First-principles data

## BAlP2 (P-4m2)
HSE06@PBE results
calculated band gap: 1.33 eV

## KCsBr2 (P-3m1)
DFT-PBE results
energy of formation: -1.83 eV/atom

## HgPbSSe (P-6m2)
PBE+D3(BJ) results
energy of formation: -0.15 eV/atom

## CoNi4Si10 (Immm), -1% biaxial strain in the (100) plane
DFT-PBEsol results
lattice constant a: 3.833 Å
lattice constant b: 5.287 Å
lattice constant c: 18.80 Å
density: 5.008 g/cm³
mean distance to the nearest neighbour: 2.293 Å
shortest distance from Ni to its first shell of neighbours: 2.292 Å

## wurtzite gallium mononitride (P6_3mc)
DFT-PBE results
volume: 11.9 Å³/atom
observed: volume = 11.52 Å³/atom (diffraction)

## Ta2LiKO6 (Pmm2)
GW (G₀W₀@PBE) results
calculated band gap: 3.52 eV

## MnAu2 (I4/mmm), +2.4% biaxial strain in the (001) plane
optB86b-vdW results
volume: 16.7 Å³/atom

## RuCo3Si4 (R3), +2% biaxial strain in the (0001) plane, other dimensions held
DFT-PBEsol results
net moment: 0.11 μB/atom